- MgCo2O4 (Pmmn), -3.6% biaxial strain in the (100) plane, other dimensions held: r²SCAN+rVV10 (remark: doubtful) directionally averaged hole effective mass (harmonic mean) 3.018 m₀
- Ge2SbScS5 (P3m1): rev-vdW-DF2 (remark: doubtful) average electron effective mass 0.76 m₀
- 3R-MoS2: GW (G₀W₀@PBEsol) computed band gap 1.3 eV
- NbP (I41md), +0.5% biaxial strain in the (001) plane: DFT-PBEsol (remark: without LO-TO splitting) highest-frequency Γ mode without LO–TO splitting 389 cm-1; vs experimental value: unstrained NbP (non-centrosymmetric body-centred tetragonal (NbAs type), I41md): highest zone-centre phonon 389.2 cm⁻¹ (single crystal, 300 K, polarized micro-Raman)
- HfPtSe4 (P2/m), -2% biaxial strain in the (100) plane: PBE+D3(BJ) total energy per atom referenced to zero strain 6.490 meV atom⁻¹, average in-plane normal stress (+ tensile, − compressive) -2.250 GPa
- YSc4GaN6 (C2): DFT-HSE06 computed band gap 1.6 eV
- Zn3AlPAs2 (P-6m2): PET-OMAD-S (machine-learned potential) min. optical phonon freq. at Γ (imag. as negative) -68.65 cm-1
- HfZrVN3 (P3m1): PET-OMat-S (machine-learned potential) isotropic shear modulus μ (Hill approximation) 131.8 GPa, VRH-averaged elastic modulus E 332.5 GPa, elastic modulus C11 385.0 GPa, elastic modulus C12 139.6 GPa, elastic modulus C13 165.2 GPa, elastic modulus C33 385.3 GPa